We ran DFT (r2SCAN) on ordered Ta$_{0.5}$Nb$_{0.5}$P (space group Imm2) (+2.4% equibiaxial strain in (010)) and found that its atomic volume is 16 A^3/atom.
When NaNiSe2 (space group C2/c) is calculated with DFT (PBE), the atomic volume is 22 A^3/atom.
When MgZnO2 (space group P3m1) (+3% biaxial strain in the (0001) plane) is calculated with DFT (LDA), the atomic volume is 12 A^3/atom.
When Zr$_3$O (space group P6$_3$22) (+1.5% equibiaxial strain in (10$\bar{1}$0)) is calculated with DFT (PBEsol), the atomic volume is 18 A^3/atom. Measurements on unstrained Zr3O (R-3c) find a volume of 17.83 Å³/atom (diffraction).
When TaSbO$_5$ (space group Pmmm) is calculated with DFT (PBEsol), the atomic volume is 14 A^3/atom.
When Bi$_2$In$_2$Pd$_3$Co$_3$ (space group Pmm2) (-1% equibiaxial strain in (010)) is calculated with DFT (PBEsol), the atomic volume is 17 A^3/atom.
When IrW (space group Pm$\bar{3}$m) is calculated with MACE-MPA-0 (machine-learned potential), the atomic volume is 16 A^3/atom. Experimentally, IrW (Pmma) has a volume of 14.78 Å³/atom (diffraction).
We ran PET-MAD-S 1.6 (machine-learned potential) on Sn$_2$CoCu$_5$ (space group Pmm2) (external pressure of 5 GPa) and found that its atomic volume is 13 A^3/atom.